Computed values

* α-cesium tin iodide, uniaxially strained by -0.8% along [001]: PW91 volume 50 Å³/atom; vs expt.: unstrained CsSnI3 (Pnma): volume 43.59 Å³/atom (300 K, diffraction)
* InYAl2N4 in Pmm2: PET-MAD-S 1.6 (machine-learned potential) volume 13 Å³/atom